Calculations on Al2GaN3 (I4/mmm, No. 139) with GLLB-SC yield a calculated Eg^dir of 5.022 eV. Experiment gives Al2GaN3 (alloy, P63mc) a band gap of 4.87 eV (film, optical transmittance and reflectance). Calculations on zinc-blende GaAs (F-43m) with HSE06@PBE yield a calculated Eg^dir of 1.247 eV. In the lab, it shows a band gap of 1.35 eV (direct). Calculations on In2AlN3 (P3m1, No. 156) with GGA-PBEsol yield a calculated Eg^dir of 0.303 eV. With GGA-PBEsol, we obtain for BeZnSeTe (R3m, No. 160) (-2% biaxial strain parallel to (0001)) a calculated Eg^dir of 1.480 eV. With DFT-LDA, we obtain for cristobalite-type BAsO4 (I-4, No. 82) a calculated Eg^dir of 4.941 eV. With PBE0@PBE, we obtain for ordered Cd0.5Mg0.5S (R3m, No. 160) a calculated Eg^dir of 3.616 eV. With PBE0@PBE, we obtain for NaNbSe2 (P6_3/mmc, No. 194) a calculated Eg^dir of 2.391 eV. With GGA-PBEsol, we obtain for K2NaRhF6 (Fm-3m, No. 225) a calculated Eg^dir of 1.954 eV. Calculations on BeZnS2 (P3m1, No. 156) (under uniaxial strain of +2% in the [0001] direction) with GW (G0W0@PBE) yield a calculated Eg^dir of 4.371 eV. With HSE06@PBE, we obtain for layered LiRhO2 (R-3m) (-1% biaxial strain in the (0001) plane) a calculated Eg^dir of 3.287 eV. Calculations on zinc-blende ZnS (F-43m) with HSE03 yield a calculated Eg^dir of 3.243 eV. Experimentally, it has a band gap of 3.54 eV (β, 300 K). Calculations on MgBe2N2 (P-3m1, No. 164) (pressure: 4.5 GPa) with HSE06@PBE yield a calculated Eg^dir of 6.796 eV.